Computed values

- Ag-In compound Ag4In3 (I4/mmm, #139): r²SCAN calculated VBM–CBM gap 0.00 eV
- double perovskite Ca2CrWO6: r2SCAN+U calculated VBM–CBM gap 0.91 eV
- Ca5(BO3)3F (Cm, #8): HSE calculated VBM–CBM gap 6.04 eV
- TlHg4Se5 (thallium mercury selenide) (R3m, #160): r²SCAN calculated VBM–CBM gap 0.00 eV
- Ca8La8Mn7Fe8HfO48 (P1, #1): r2SCAN+U calculated VBM–CBM gap 1.67 eV
- Mn31CrN32 (manganese chromium nitride) (I4/mmm, #139): r²SCAN calculated VBM–CBM gap 0.00 eV
- Pb15CdZr16O48 (lead cadmium zirconium oxide) (Imm2, #44): HSE calculated VBM–CBM gap 3.98 eV
- Ga4GeSb2Se (I-42m, #121): HSE calculated VBM–CBM gap 0.71 eV
- Cu2BeGeS4 (I-4): HSE calculated VBM–CBM gap 2.22 eV
- TiO2-II (Pbcn): r²SCAN calculated VBM–CBM gap 3.05 eV [experimental value: TiO2 (Pbcn): band gap = 3.18 eV (powder, nanostructure, valence-loss EELS and UV-VIS diffuse reflectance)]
- TeS4O14 (P21/c, #14): an optimally tuned hybrid with spin-orbit coupling calculated VBM–CBM gap 6.99 eV
- B2CS (I-42d, #122): r2SCAN+rVV10 calculated VBM–CBM gap 1.59 eV
- Bi2NiO6 (bismuth nickel oxide) (P42/mnm, #136): HSE calculated VBM–CBM gap 0.78 eV
- olivine magnesium orthogermanate: G0W0 with spin-orbit coupling calculated VBM–CBM gap 6.82 eV [experimental value: Mg2GeO4 (spinel, Fd-3m): optical gap = 5.1 eV (film, spectroscopic ellipsometry)]
- K2AgTaS4 (potassium silver tantalum sulfide) (Fddd, #70): G0W0 with spin-orbit coupling calculated VBM–CBM gap 4.08 eV
- kesterite CZTS: an optimally tuned hybrid with spin-orbit coupling calculated VBM–CBM gap 1.39 eV